{"compound": "wurtzite ZnO", "space_group": "P63mc", "system": "(10-10) surface, 5.6 Å film", "method": "PBE+D4", "calculated band gap Eg [eV]": 1.37, "experiment": "bulk ZnO (P63mc): band gap 3.4 eV"}
{"compound": "PtCdAl2(10-10) slab", "space_group": "P-3m1", "system": "3.6 Å film", "method": "PET-OMAD-S (machine-learned potential)", "E_surf [J/m2]": 1.09}
{"compound": "Hf2ZrS2Se4", "space_group": "Cm", "method": "PBE+D3(BJ)", "ΔHf [eV per atom]": -1.45}
{"compound": "zirconium(IV) silicate", "space_group": "P321", "method": "LAK", "calculated band gap Eg [eV]": 4.63, "experiment": "ZrSiO4 (phase not stated): band gap 6.5 eV (approximate)"}
{"compound": "monoclinic CuF2", "space_group": "P21/c", "system": "(010) surface, 9.3 Å film", "method": "PBEsol", "nearest-neighbor distance averaged over all atoms [Å]": 1.913, "z_max − z_min of the slab's atomic positions [Å]": 8.955, "shortest nearest-neighbor distance [Å]": 1.906}
{"compound": "ScBiSSeTe", "system": "2D sheet", "method": "LDA", "unit-cell parameter a [Å]": 3.929, "cell length b [Å]": 6.937, "thickness t measured between outermost atomic centres [Å]": 6.697}
{"compound": "GaAl4As5", "space_group": "Imm2", "method": "PET-OMat-S (machine-learned potential)", "volume [A^3/atom]": 23.6}
{"compound": "CuAl4(001) slab", "space_group": "C2/m", "system": "11.9 Å film", "method": "PBE", "E_surf [J/m2]": 0.95}
{"compound": "TiMo2TaS8", "space_group": "Pmm2", "system": "V_{S}^0 (next to 2 Mo and 1 Ti), 24-atom cell, from the pure elements", "method": "LDA", "remark": "doubtful: it includes the strain energy of another functional's geometry", "energy of formation [eV]": 2.62}
{"compound": "Ga2SeS", "space_group": "P3m1", "system": "2D sheet, 2 layers", "method": "PBE+D3(BJ)", "cleavage energy [J/m2]": 0.31}
{"compound": "kagome iron monogermanide(10-10) slab", "system": "10.0 Å film", "method": "PBE", "net spin moment [μB/atom]": 0.84}
{"compound": "InAl4GaN6", "space_group": "Pm", "method": "HSE06@PBE", "calculated band gap Eg [eV]": 3.20}
{"compound": "LiScO2", "space_group": "P41212", "system": "(001) surface, 8.2 Å film", "method": "r2SCAN", "nearest-neighbor distance averaged over all atoms [Å]": 1.924, "z_max − z_min of the slab's atomic positions [Å]": 6.645, "shortest nearest-neighbor distance [Å]": 1.852}
{"compound": "TaW", "space_group": "Cmmm", "method": "r2SCAN", "volume [A^3/atom]": 16.8}
{"compound": "IrCoSi2(001) slab", "space_group": "P2_1", "system": "9.3 Å film", "method": "PET-OMat-S+D3(BJ) (machine-learned potential)", "E_surf [J/m2]": 2.22}
{"compound": "TaWS4", "system": "2D sheet", "method": "RPBE", "work function φ [eV]": 5.69}
{"compound": "FePt2Ni(110) slab", "space_group": "Pmmm", "system": "6.5 Å film", "method": "PBEsol", "nearest-neighbor distance averaged over all atoms [Å]": 2.579, "z_max − z_min of the slab's atomic positions [Å]": 4.258, "shortest nearest-neighbor distance [Å]": 2.561}
{"compound": "InGaAl2N4", "space_group": "P-42m", "system": "N_{i}^0, 64-atom cell", "method": "PBEsol", "calculated widest band gap in the vicinity of the Fermi level [eV]": 0.749, "calculated energy gap between occupied and unoccupied states [eV]": 0.749}
{"compound": "Li8TiO6", "space_group": "P6_3cm", "system": "F_{i}^0, 30-atom cell", "method": "PBE", "net spin magnetisation per cell [Bohr magnetons]": 1, "largest local magnetic moment (spin contribution) [Bohr magnetons]": 0.315}
{"compound": "Pd2PtNi3Ge2Si", "space_group": "Pm", "method": "RPBE", "volume [A^3/atom]": 14.1}
{"compound": "In6AsP2Sb3(10-10) slab", "space_group": "P31m", "system": "6.7 Å film", "method": "PBE", "ionization potential [eV]": 5.01}
{"compound": "Na3As-type trisodium antimonide(10-11) slab", "system": "8.3 Å film", "method": "HSE06", "calculated minimum direct energy gap [eV]": 0.822, "experiment": "Na3Sb (hexagonal, Na3As type, P63/mmc): band gap 1.1 eV (n-type)"}
{"compound": "cubic strontium tin oxide", "method": "SevenNet-l3i5 (machine-learned potential)", "volume [A^3/atom]": 13.9, "experiment": "SrSnO3 (Pnma): volume 13.07 Å³/atom (diffraction)"}
{"compound": "HfZrC2", "space_group": "P4/mmm", "system": "(110) surface, 4.6 Å film", "method": "PBEsol", "E_surf [J/m2]": 1.97}
{"compound": "Hf3CN2", "space_group": "P-3m1", "system": "O_{N}, 1 in 8", "method": "r2SCAN", "unit-cell parameter a [Å]": 3.228, "unit-cell edge length c [Å]": 7.867, "average of the 6 shortest interatomic distances from the doping site [Å]": 2.345, "relative change in volume per atom [%]": 0.100}
{"compound": "Bi4Sb2Te9", "system": "Bi_{Te}^0 (next to 3 Bi) in a sheet, 30-atom cell, from the pure elements", "method": "r2SCAN+rVV10", "remark": "doubtful: it includes the strain energy of another functional's geometry", "energy of formation [eV]": 1.21}
{"compound": "YScTa2O8", "space_group": "P2", "system": "F substituting for O (next to 1 Ta), 1 in 16", "method": "PBE", "unit-cell parameter a [Å]": 4.959, "cell length b [Å]": 5.763, "unit-cell edge length c [Å]": 5.321, "avg. dopant–NN distance [Å]": 2.206, "relative change in volume per atom [%]": 0.927}
{"compound": "monoclinic germanium monophosphide", "space_group": "C2/m", "method": "rev-vdW-DF2", "hole eff. mass (directional harmonic avg.) [mₑ]": 0.283}
{"compound": "FeCoPtNi(110) slab", "space_group": "P4mm", "system": "3.7 Å film", "method": "PET-OMat-S (machine-learned potential)", "E_surf [J/m2]": 2.16}
{"compound": "TiTaC2", "space_group": "P4/mmm", "method": "PBE", "ΔHf [eV per atom]": -0.84}
{"compound": "In3PAsSb(010) slab", "space_group": "Imm2", "system": "4.4 Å film", "method": "r2SCAN", "calculated minimum direct energy gap [eV]": 1.283}
{"compound": "Y2ScAlO6", "space_group": "P-6m2", "system": "(11-20) surface, 3.5 Å film", "method": "LDA", "remark": "doubtful: it includes the strain energy of another functional's geometry", "E_surf [J/m2]": 1.25}